Simulation summary

When AuGa2 [Fm-3m] is calculated with rVV10, the isotropic shear modulus is 13.4 GPa, the isotropic Young's modulus is 37.4 GPa, the isotropic Poisson's ratio is 0.394, the elastic constant C11 is 70.9 GPa, the elastic constant C12 is 53.1 GPa and the elastic constant C13 is 53.1 GPa. When Sr(NO$_3$)$_2$ [Pa$\bar{3}$, no. 205] is calculated with PBE+D3, the static dielectric constant is 6. When it is measured, the static permittivity is 5.33 (cubic, at 167 kHz). When YMnO$_3$ [P6$_3$cm, no. 185] is calculated with r2SCAN+rVV10, the volume is 12 Å³ per atom. In the lab, YMnO3 (P63cm) shows a volume of 12.41 Å³/atom (293 K, diffraction). When rutile NiF$_2$ [P4$_2$/mnm, no. 136] is calculated with PBE, the lattice constant a is 4.723 Å and the lattice constant c is 3.100 Å. Experiment gives it a = 4.651, c = 3.084 Å (diffraction). When ferroelectric NaNO$_2$ is calculated with PET-MAD, Reuss's bound at 300 K, on a structure that the potential relaxed and DFT didn't, the bulk modulus is 22 GPa. Experimentally, it has a bulk modulus of 21.9 GPa (single crystal, X-ray diffraction in a diamond anvil cell). We ran r2SCAN+D3 on grossite (CaAl$_4$O$_7$) and found that its calculated band gap is 4.8 eV. When defect chalcopyrite HgGa2S4 [I-4] (on the r2SCAN structure) is calculated with CAM-B3LYP, the calculated band gap is 5.3 eV. As measured, HgGa2S4 (I-4) has a band gap of 2.84 eV (defect chalcopyrite, 298 K). We ran optB86b-vdW on BaSn$_2$S$_5$ [Pccn, no. 56] and found that its lattice constant a is 6.703 Å, its lattice constant b is 10.704 Å and its lattice constant c is 11.257 Å. Experimentally, it has a = 6.674, b = 10.607, c = 11.394 Å (293 K, diffraction, on the paper's own axes). When Nb$_5$Ga$_3$ [I4/mcm, no. 140] is calculated with PBE0, the lattice constant a is 10.305 Å and the lattice constant c is 5.033 Å. When it is measured, a = 10.301, c = 5.06 Å (diffraction structure refinement). When La$_5$Ge$_3$ [P6$_3$/mcm, no. 193] is calculated with vdW-DF2, the volume is 33 Å³ per atom. We ran AM05 on AgAlTe2 [I-42d] and found that its lattice constant a is 6.305 Å and its lattice constant c is 12.149 Å. Measurements on it find a = 6.309, c = 11.85 Å (chalcopyrite, 298 K). We ran revPBE+D3 on α-Zn$_3$P$_2$ [P4$_2$/nmc, no. 137] and found that its volume is 18 Å³ per atom. As measured, Zn3P2 (P42/nmc) has a volume of 18.59 Å³/atom (diffraction). When rock-salt SrO is calculated with PBE0, the formation energy is -2.8 eV per atom. In the lab, it shows a formation enthalpy of -590.4 kJ/mol (298 K). We ran HSE06, Reuss's bound, as under hydrostatic pressure on FeSiO3 [Pbca] and found that its bulk modulus is 73 GPa. Measurements on FeSiO3 (Pbca) find a bulk modulus of 101 GPa (295 K, Voigt-Reuss-Hill average of measured elastic constants). When hcp Zn [P6$_3$/mmc, no. 194] is calculated with revPBE+D3, the longitudinal speed of sound is 4.49 km/s, the transverse speed of sound is 2.55 km/s and the Debye temperature is 345 K. When it is measured, the longitudinal speed of sound is 4.17 km/s (plate (bulk) velocity), the transverse speed of sound is 2440 m/s, or 2.44 km/s (rolled) and the Debye temperature is 234 K (hexagonal, mean value). When zircon-type YAsO4 [I41/amd] (on the r2SCAN structure) is calculated with QSGW, the calculated least direct gap is 8.56 eV. We ran HSE06, corrected for spin-orbit coupling on half-Heusler DyNiSb (remark: 4f levels left out) and found that its calculated band gap is 0.4 eV. In the lab, it shows a band gap of 0.13 eV (quoted experiment). When ErBiW$_2$O$_9$ [Pnma, no. 62] is calculated with HSE06, the volume is 14 Å³ per atom. Measurements on ErBiW2O9 (Pnma) find a volume of 13.79 Å³/atom (293 K, diffraction). We ran r2SCAN+U on MnWO4 [P2/c] and found that its isotropic shear modulus is 54.6 GPa, its isotropic Young's modulus is 145 GPa, its isotropic Poisson's ratio is 0.327, its elastic constant C11 is 207 GPa, its elastic constant C12 is 97.7 GPa and its elastic constant C13 is 110 GPa. We ran HSE06+D3 on Tl$_4$Ta$_2$S$_{11}$ [P$\bar{1}$, no. 2] and found that its volume is 24 Å³ per atom. Measurements on it find a volume of 25.74 Å³/atom (diffraction). When Ba3P3O10Cl [Pca21] is calculated with r2SCAN, the cohesive energy is 5.65 eV per atom. When Mn$_2$Al$_3$Si$_3$O$_{11}$(OH)$_3$ [P2$_1$/m, no. 11] is calculated with MS2, the spin moment of Mn is 4.21 μB. When 2H-WSe$_2$ is calculated with PBEsol, the lattice constant a is 3.272 Å and the lattice constant c is 13.223 Å. Experimentally, WSe2 (P63/mmc) has a = 3.286 Å (2H). When Cs [Im-3m] is calculated with PBE, the lattice constant a is 6.156 Å. Experimentally, it has a = 6.14 Å.